First-principles data

Compound, Space group, System, Theory, Remark, Result, measured
BrCs5H4, C2/m, "neutral H monovacancy (site 2 of 2), 30 atoms per supercell", hybrid DFT (HSE06), -, calculated maximum bandgap in the neighbourhood of the Fermi energy 2.527 eV; calculated occupied-unoccupied gap 0.812 eV; total magnetic moment per cell 1 Bohr magnetons; highest spin moment of any atom 0.018 Bohr magnetons, -
Bi2MnSe4, I41/amd, "neutral H in an interstitial position, 28 atoms per supercell", RS-DDH, -, calculated maximum bandgap in the neighbourhood of the Fermi energy 0.929 eV; calculated occupied-unoccupied gap 0.929 eV; total magnetic moment per cell 1 Bohr magnetons; highest spin moment of any atom 4.343 Bohr magnetons, -
As3CuO8, C2/m, "P-for-As substitution (6-fold site), 1/12 substitution", HSEsol, -, calculated maximum bandgap in the neighbourhood of the Fermi energy 1.306 eV; calculated occupied-unoccupied gap 1.306 eV, -
SbAsS3, Pnma, "Br substituting for S (2-fold site), 1 in 24", HSE06+D3(BJ), -, calculated maximum bandgap in the neighbourhood of the Fermi energy 1.163 eV; calculated occupied-unoccupied gap 0.000 eV, "SbAsS3 (amorphous): optical gap 1.93 eV (film, 298 K, indirect allowed Tauc fit, as-prepared, optical transmission)"
BiS6Sb3, P21/m, -, hybrid DFT (HSE06), -, calculated maximum bandgap in the neighbourhood of the Fermi energy 1.532 eV; calculated occupied-unoccupied gap 1.532 eV, -
At3CaCs, P63/mmc, "Rb-for-Cs substitution, 1/6 substitution", hybrid DFT (HSE06), -, calculated maximum bandgap in the neighbourhood of the Fermi energy 3.534 eV; calculated occupied-unoccupied gap 3.534 eV, -
As2Ga7InSb6, P1, "neutral Ga monovacancy (site 6 of 7), 32 atoms per supercell", hybrid DFT (HSE06), -, calculated maximum bandgap in the neighbourhood of the Fermi energy 0.528 eV; calculated occupied-unoccupied gap 0.000 eV, -
tetragonal CdCu2GeSe4, -, "I-for-Se substitution, 1/16 substitution", hybrid DFT (HSE06), doubtful, calculated maximum bandgap in the neighbourhood of the Fermi energy 0.530 eV, "undoped CdCu2GeSe4 (α, stannite type, I-42m): band gap 1.29 eV"
CuFSeSr, P4/nmm, "Na-for-Sr substitution, x_Na = 25%", hybrid DFT (HSE06), -, calculated maximum bandgap in the neighbourhood of the Fermi energy 2.254 eV; calculated occupied-unoccupied gap 0.000 eV, "CuFSeSr (P4/nmm): band gap 2.8 eV (film, UV-vis-NIR optical transmission)"
beta-cristobalite O2Si, I-42d, "vanadium-for-Si substitution, 1/16 substitution", DD-r²SCANH, -, calculated maximum bandgap in the neighbourhood of the Fermi energy 7.464 eV; calculated occupied-unoccupied gap 7.464 eV; total magnetic moment per cell 1 Bohr magnetons; highest spin moment of any atom 0.828 Bohr magnetons, undoped O2Si (phase not stated): band gap 9.0 eV (indirect)
CaSn2SrTe4, P2/m, "neutral Te monovacancy (next to 2 Ca, 3 Sn and 1 Sr), 32 atoms per supercell", DD-RSH-CAM, -, calculated maximum bandgap in the neighbourhood of the Fermi energy 1.180 eV; calculated occupied-unoccupied gap 1.180 eV, -
Ba2S3Sr, P-3m1, "Ca-for-Ba substitution, 1/18 substitution", hybrid DFT (HSE06), -, calculated maximum bandgap in the neighbourhood of the Fermi energy 3.190 eV; calculated occupied-unoccupied gap 3.190 eV, -
Bi2O2Te, I4/mmm, "Pb substituting for Bi, 1 in 10", r²SCAN+rVV10, -, calculated maximum bandgap in the neighbourhood of the Fermi energy 0.266 eV; calculated occupied-unoccupied gap 0.000 eV, -
HfMg2O6Sn, R3, "neutral Sn antisite on the Hf site, 40 atoms per supercell", RS-DDH, -, calculated maximum bandgap in the neighbourhood of the Fermi energy 6.067 eV; calculated occupied-unoccupied gap 6.067 eV, -
Ba2LaO6Ta, R-3, "Co-for-Ta substitution, 1/4 substitution", hybrid DFT (HSE06), doubtful, calculated maximum bandgap in the neighbourhood of the Fermi energy 1.756 eV, -
Cd5MgSTe5, P3m1, -, hybrid DFT (HSE06), -, calculated maximum bandgap in the neighbourhood of the Fermi energy 1.578 eV; calculated occupied-unoccupied gap 1.578 eV, -